Computed values

PBEsol+D3(BJ) gives ordered Rb0.5K0.5AuC2 (space group I4/mmm, tetragonal) a hole eff. mass (directional harmonic avg.) of 0.729 m₀. SevenNet-0 (machine-learned potential) gives BiLu3Sb2O6 (space group C2/m, monoclinic) a volume per atom of 18 Å^3/atom. PBEsol+D3 predicts that ordered Mg0.75Cd0.25O (space group Pmmm, orthorhombic) (+1.5% strain applied along the [100] axis) has an E_strain of 1.723 meV per atom and a tension-positive uniaxial stress of 3.600 GPa. optB88-vdW predicts that Pt3FeB2 (space group Fmm2, orthorhombic) has an average DOS within approximately ±0.2 eV of the Fermi level of 0.702 states/eV per atom, a spin polarisation near the Fermi level of -44.94 % and a highest spin magnetic moment among all atomic sites of 2.615 μ_B. optB86b-vdW gives ordered GaP0.4As0.6 (space group I-4m2, tetragonal) a computed lowest direct bandgap of 0.733 eV. As measured, GaP0.4As0.6 (alloy, F-43m) has a band gap of 1.91 eV (300 K). HSE predicts that ZnNiCoMn (space group F-43m, cubic) (remark: doubtful) has an arithmetic mean of the Voigt and Reuss shear moduli of 58.50 GPa, a Hill Young's modulus EH of 148.6 GPa, an elastic stiffness coefficient c11 of 145.7 GPa, an elastic stiffness coefficient c12 of 88.52 GPa, an elastic stiffness coefficient c44 of 94.07 GPa and a Poisson's ratio from the Hill-averaged bulk and shear moduli of 0.270. r²SCAN-L gives L12 Ir3Nb a computed band gap of 0.0 eV. v2-sregTM predicts that A15 Nb3Sn (space group Pm-3n) has an average DOS within approximately ±0.2 eV of the Fermi level of 1.456 states/eV per atom.